Simulation summary

Boltzmann equation in the hybrid HSE06 predicts that CaMo2O4 in Fd-3m (temperature: 300) has a HSE06 mean relative line width of the phonon modes at room temperature from the Peierls-Boltzmann equation of 6.76 %.
r2SCANh, of the electrons alone, at long wavelengths predicts that Ba2LuSbO6 in Fm-3m has a Δn of 0.000 and a real part of the refractive index of 1.965.
HSE06 hybrid DFT predicts that KAuSe2 in P4/mbm has a calculated minimum direct band gap of 1.95 eV.
r2SCAN meta-GGA predicts that Dy6TlSi2 in Immm has an incompressibility of 64 GPa.
r2SCAN meta-GGA gives MgIrIn5 in P4/mmm a magnetic moment of 0.0 μ_B/atom.
HSE06 hybrid DFT gives KAg2PS4 in I-42m a calculated bandgap of 2.2 eV. When it is measured, the band gap is 2.92 eV (powder, optical absorption edge).
r2SCAN meta-GGA gives the (1 0 -1) facet of BaWN3 in P21/c a surface energy σ of 0.9 J m-2.
HSE06 hybrid DFT predicts that half-Heusler HfRhSb in F-43m has a calculated minimum direct band gap of 2.23 eV, a calculated band gap with SOC of 1.46 eV, a density ρ of 10.98 g cm⁻³ and a formation energy with respect to competing phases of -326 meV/atom.
r2SCAN+U predicts that LiGdMo2O8 in I-4 has an average volume per atom of 12 Å³/atom.
G0W0 with spin-orbit coupling gives K4Hf5O12 in P-3m1 a calculated bandgap of 5.4 eV.
r2SCAN+U gives LiV4O10 in Pm an incompressibility of 60 GPa.
r2SCAN+rVV10 predicts that Ag3PS4 in Pmn21 has an incompressibility of 54 GPa.